Computed values

formula & space group & system & measured & theory & remark & result \\
\hline
GeSiO4 & I41md & - & - & DFT-PBE & - & ΔHf -2.1 eV/atom \\
MgHg7S6Se2 & P3m1 & - & - & DFT (r2SCAN) & doubtful & ΔHf -0.4 eV/atom \\
Al2NP & P-4m2, #115 & - & - & DFT-PBEsol & - & theoretical density 2.783 g/cc; average nearest-neighbor distance ⟨dNN⟩ 2.058 Å; cell length a 3.477 Å; lattice constant c 4.883 Å; mean distance d_avg of the 4 nearest atoms from the Al site 2.136 Å \\
chromium thiobromide & Pmmn, #59 & (010)-layered antiferromagnetic order & CrSBr (orthorhombic layered van der Waals, Pmmn): saturation moment per atom = 0.9167 μB (single crystal, in a saturating field, magnetization) & DFT (LDA) & - & net magnetic moment μ 0.0 Bohr magnetons per atom \\
TiTaW6 & Pmmm, #47 & - & - & PET-MAD-S 1.6 (machine-learned potential) & - & mean atomic volume 16 Å^3/atom \\
MoCo2Al & Fm-3m & +3% uniaxial strain along [001], other dimensions held & - & SevenNet-l3i5 (machine-learned potential) & - & total energy per atom referenced to zero strain 6.049 meV atom⁻¹; uniaxial stress (+ tensile, − compressive) 4.951 GPa \\
V2Ni & Fm-3m, #225 & at a pressure of 6 GPa & - & DFT-PBE & - & electronic DOS in a window of about ±0.2 eV centered on the Fermi energy 1.836 states/eV per atom; average Fermi velocity 2.423 10⁵ m/s \\
Ba2SrTi3O9 & Cmmm, #65 & biaxially strained by +2% in the (001) plane, cell otherwise fixed & - & DFT (r2SCAN) & doubtful & orientationally averaged effective hole mass (harmonic average) 1.229 m0; total energy per atom referenced to zero strain 12.01 meV atom⁻¹ \\
Sn2CGe & P3m1, #156 & under uniaxial strain of +2% in the [0001] direction & - & DFT-PBE & - & mean atomic volume 23 Å^3/atom \\
Co3Cu2 & C2/m & - & - & DFT-PBE & - & electronic DOS in a window of about ±0.2 eV centered on the Fermi energy 1.010 states/eV per atom; spin polarization near EF -68.61 %; max. atomic spin moment ms 1.598 μB \\
ScGaO3 & R32, #155 & constrained to the InGaO3 lattice & - & DFT (LDA) & - & calculated minimum direct band gap 3.494 eV \\
InAl3 & P63/mmc, #194 & - & - & DFT-PBEsol & doubtful: it includes the strain energy of another functional's geometry & ΔHf 0.2 eV/atom \\
lithium orthophosphate & Pnma, #62 & (001) biaxial strain, ε = -3% & - & DFT-PBEsol & - & conduction-band effective mass 0.63 m0 \\
Zn2HfSnO6 & R3, #146 & at a pressure of 4 GPa & - & DFT-PBEsol & - & mean atomic volume 11 Å^3/atom \\
HfSn2GeO8 & Pmmm, #47 & (100) biaxial strain, ε = -0.8% & - & PBE0@PBE & - & calculated band gap 3.8 eV \\
Ni4AgZn5 & P4/mmm & -0.75% uniaxial strain along [110] & - & DFT (LDA) & - & calculated band gap 0.0 eV \\